DFT results

Crystal	Symmetry	System	measured	Functional	Remark	Result
Ta2NbWMo2	Cmm2	(010) surface, 9.2 Å film	-	PET-OMat-S (machine-learned potential)	-	surface energy 2.51 J/m2
In2CuO4	I41/amd	Li_i[0] defect, 28-atom cell	-	DFT (PBEsol)	-	largest shift of a host atom 0.554 Å
GaInAsSb	R3m	(11-20) surface, 8.6 Å film	-	DFT (PBEsol)	-	theoretical smallest direct gap 0.845 eV
Nb3N5(001)	Cmcm	5.2 Å film	-	PW91	-	ionization energy 5.25 eV
GaIn3N4(010)	Cm	5.2 Å film	-	HSEsol	-	theoretical smallest direct gap 1.418 eV
Zn2Sc(001)	I41/amd	5.9 Å film	-	DFT (LDA)	-	density of states within about 0.2 eV of the Fermi level 0.832 states/eV per atom
AlGaAs2(11-20)	P3m1	4.0 Å film	-	DFT (PBEsol)	-	mean distance to the nearest neighbour 2.407 Å; distance between the film's outermost nuclei 2.486 Å; shortest distance between two atoms 2.404 Å
ZnMgTe2	P3m1	V_Te[0] defect (next to 3 Mg and 1 Zn), 36-atom cell	-	DFT (PBEsol)	-	mean outward shift of the defect site's first shell of neighbours -0.271 Å; largest shift of a host atom 0.610 Å
SnSiO4	I41/amd	(110) surface, 9.3 Å film	-	DFT (PBE)	-	ionization energy 7.89 eV
hexagonal gallium monosulfide	-	freestanding sheet, 1 layer	-	r2SCAN+D3(BJ)	-	mean electron mass 0.51 m_e
NaCl-type scandium monosulphide(001)	-	15.4 Å film	-	DFT (PBE)	-	work function 2.95 eV
Mo2S3Se	Pmn21	V_S[0] defect (site 1 of 3), 24-atom cell, from the pure elements	-	PBE+D3(BJ)	-	defect formation energy 3.41 eV
Mo4S7Se	Cm	Cr substituting for Mo (site 1 of 4), 25% Cr	-	r2SCAN+D3(BJ)	doubtful	lattice constant a 25.33 Å; lattice constant b 3.157 Å; lattice constant c 5.463 Å; mean distance from the doped site to its 6 nearest neighbours 2.319 Å; change in volume per atom -2.255 %
sodium nitrite (NaNO2)	Imm2	P_O defect, 1 in 16	-	DFT (LDA)	-	net spin moment of the cell 1 μB; largest spin moment on one atom 0.395 μB
ZnZrHf	I4mm	-	-	DFT (PBEsol)	-	elastic Debye temperature 274.0 K
WTa(010)	Cmmm	18.5 Å film	-	DFT (PBEsol)	-	density of states within about 0.2 eV of the Fermi level 0.810 states/eV per atom
SnAu4Sc4Ge3	P-43m	-	-	PET-OMat-S (machine-learned potential)	-	volume 21.3 Å³/atom
IrRuO4(100)	P-421m	6.7 Å film	-	DFT (r2SCAN)	-	work function 5.92 eV
Ga2TeSe	P63mc	-	-	GLLB-SC	-	mean electron mass 0.14 m_e
Fe4HfY	F-43m	V_Hf[0] defect, 24-atom cell, from the pure elements	-	DFT (PBEsol)	-	defect formation energy 2.66 eV
dhcp aluminium(0001)	P63/mmc	4.7 Å film	Al (fcc, Fm-3m): mean surface energy = 1.14 J/m²	DFT (PBEsol)	-	surface energy 0.89 J/m2
SnGeSi(11-20)	P3m1	4.2 Å film, hydrogen-capped	-	DFT (PBEsol)	-	ionization energy 4.94 eV
Ge4Si3C(11-20)	R3m	9.4 Å film	-	DFT (PBEsol)	-	theoretical band gap 0.00 eV
TiSiGe	P2/c	-	-	DFT (r2SCAN)	-	energy of formation -0.45 eV/atom
TaSnTiS6	P3m1	-	-	DFT (PBEsol)	-	density of states within about 0.4 eV of the Fermi level 0.255 states/eV per atom
rock-salt rubidium chloride(001)	Fm-3m	13.4 Å film	-	MS2	-	ionization energy 6.20 eV
NbVO4	I-4m2	-	-	DFT (PBE)	-	energy of formation -2.50 eV/atom
ruthenia (RuO2)	P42/mnm	(100) facet, 6.7 Å film	-	DFT (r2SCAN)	doubtful: it includes the strain energy of another functional's geometry	surface energy 1.76 J/m2
beta-tritin tetranitride	-	Li_i[0] defect, 28-atom cell	undoped Sn3N4 (Fd-3m): band gap = 1.6 eV (powder, soft X-ray absorption and emission spectroscopy)	hybrid DFT (HSE06)	-	theoretical widest gap near the Fermi level 0.696 eV; theoretical gap between filled and empty levels 0.000 eV
ZnHgSe2(10-10)	P63mc	3.6 Å film	-	DFT (PBEsol)	-	theoretical band gap 0.98 eV
Pb2SSe(110)	P4/mmm	6.0 Å film	-	DFT (LDA)	-	mean distance to the nearest neighbour 2.691 Å; distance between the film's outermost nuclei 2.919 Å; shortest distance between two atoms 2.632 Å
Si2GeC	P-4m2	-	-	AM05	-	density of states within about 0.4 eV of the Fermi level 0.198 states/eV per atom